Computed values

Q: What does DFT-PBEsol give for N8PbSi5 (F-43m, #216)?
A: The density ρ is 5.836 g/cm3, the average nearest-neighbor distance ⟨d_NN⟩ is 1.866 Å, the lattice constant a is 8.058 Å and the average of the 4 shortest interatomic distances from the Pb site is 2.026 Å.

Task: estimate the DFT-r2SCAN result for wurtzite BN (+1% isotropic strain within the (0001) plane) (remark: without LO-TO splitting).
Answer: highest-frequency Γ mode without LO–TO splitting 1132 1/cm
Experiment gives unstrained BN (hexagonal layered (h-BN), P63/mmc) a highest zone-centre phonon of 1365 cm⁻¹ (powder, Raman spectroscopy).

Task: estimate the DFT-r2SCAN result for AlIn3N4 (P3m1, #156).
Answer: transverse acoustic velocity v_T in polycrystalline form 3.220 km/s and Θ_D (elastic) 442.4 K

Q: What does PBE+D3(BJ) give for Hf3Se5Te3Zr (Pm, #6) (-1.5% isotropic strain within the (001) plane)?
A: The calculated band gap is 0.00 eV.

Task: estimate the optB88-vdW result for AlCu2InTe4 (I-4, #82) (+2.4% uniaxial strain parallel to [110]).
Answer: atomic volume 29.8 A^3/atom

Q: What does DFT-PBE give for Al2NiRh (P3m1, #156)?
A: The formation energy per atom is -0.27 eV per atom.

Task: estimate the DFT-PBE result for InGa5P5As (P3m1) (+2% uniaxial strain along [0001]).
Answer: lattice constant a 3.960 Å, c-axis lattice parameter 19.90 Å, density ρ 4.260 g/cm3, average nearest-neighbor distance ⟨d_NN⟩ 2.425 Å, shortest bond length from Ga to its first coordination sphere 2.397 Å and longest Ga–neighbour distance in the first coordination sphere 2.513 Å

Task: estimate the DFT (LDA) result for Br6K2Se (Fm-3m, #225) (+0.5% uniaxial strain parallel to [110]).
Answer: atomic volume 29.1 A^3/atom
Experimentally, unstrained Br6K2Se (Fm-3m) has a volume of 30.91 Å³/atom (diffraction).

Task: estimate the SCAN result for Ag2As3CsIn2 (P-4m2, #115) (remark: doubtful: it includes the strain energy of another functional's geometry).
Answer: formation energy per atom -0.22 eV per atom

Q: What does DFT-r2SCAN give for O6PbSrTi2 (P4mm, #99)?
A: The calculated band gap is 1.87 eV.
In experiments on Pb0.5Sr0.5TiO3 (alloy), the optical gap is 3.55 eV (film).

Q: What does DFT (LDA) give for InSb6Sc2Y3 (P3m1, #156)?
A: The electronic DOS in a window of about ±0.4 eV centered on the Fermi energy is 0.362 states/eV per atom.

Task: estimate the DFT-r2SCAN result for MoNi (P4/mmm, #123) (-0.8% isotropic strain within the (001) plane).
Answer: strain perpendicular to the (001) plane 1.111 %

Q: What does PBE+D3(BJ) give for SnZrNb2S8 (P3m1) (-0.8% biaxial strain in the (0001) plane)?
A: The strain perpendicular to the (0001) plane is 0.346 %.

Q: What does RPBE give for AgAlCo (I4mm, #107) (+0.8% uniaxial strain parallel to [001]) (remark: doubtful)?
A: The electronic DOS in a window of about ±0.2 eV centered on the Fermi energy is 0.491 states/eV per atom.

Q: What does MACE-MPA-0 (machine-learned potential) give for GaInS3 (P6_3/mmc, #194)?
A: The incompressibility is 79 GPa.

Task: estimate the LAK result for TaN (P63/mmc).
Answer: electronic DOS in a window of about ±0.2 eV centered on the Fermi energy 0.232 states/eV per atom and Fermi velocity averaged over the Fermi surface 5.258 10⁵ m/s